Formula; Symmetry; Case; Functional; Remark; Result; experimental value
4H-SnS2; -; Cd-on-Sn substitution, 1 out of 18; DD-r2SCANH; -; "calculated largest spacing between adjacent energy levels near the Fermi level 1.251 eV; net μ_spin per cell 2 μB; highest spin magnetic moment among all atomic sites 0.254 μB"; undoped SnS2 (4-layer polytype, P63mc): band gap 2.22 eV (optical absorption)
WMoCr; -; (100)-oriented slab, about 9 Å thick, orientation given in the ordered crystal's axes, with manganese in place of the outermost chromium; r2SCAN; -; "density of states within about 0.2 eV of the Fermi energy 0.719 states/eV per atom; spin polarization near the Fermi level -17.01 %; highest spin magnetic moment among all atomic sites 3.368 μB"; -
Zr4Ru3PtGe4; Pm; -; PBEsol; -; atomic volume 16.5 Å3/atom; -
Fe2Pt3Ni(110) surface; P4/mmm, #123; 7.6 Å slab; r2SCAN; -; γ_surf 2.28 J m-2; -
MgCdSSe(010) surface; Cm, #8; 8.3 Å slab; r2SCAN; -; ionization energy 6.40 eV; -
Ca2SnS4; Pbam, #55; neutral interstitial H, 28-atom supercell, elemental reference states; LDA; doubtful: it includes the strain energy of another functional's geometry; formation energy E_f 0.18 eV; -
Ga2Al2PAs3; Cm; neutral As vacancy (site 4 of 4), 32-atom cell; PBEsol; -; calculated energy gap between occupied and unoccupied states 0.000 eV; -
W2TiMoSi4; Pmm2, #25; neutral Si-site vacancy (next to 4 Mo, 6 Si and 2 W), periodic cell with 32 atoms; HSE06; -; density of states within about 0.4 eV of the Fermi energy 0.379 states/eV per atom; -
SrHfIr2Al; I-4m2, #119; Ta-on-Hf substitution, 1 out of 5; HISS; -; density of states within about 0.4 eV of the Fermi energy 0.416 states/eV per atom; -
In2AlP2As; P3m1, #156; Zn-on-In substitution (site 1 of 4), 1 out of 16; r2SCAN+D3(BJ); doubtful; "net μ_spin per cell 0.488 μB; highest spin magnetic moment among all atomic sites 0.039 μB"; -
GaAl3BAs5(100) surface; Imm2, #44; 3.9 Å slab; HSE06; -; ionization energy 5.70 eV; -
Cs2InBr3Cl2; Cm; -; SG4; -; atomic volume 40.0 Å3/atom; -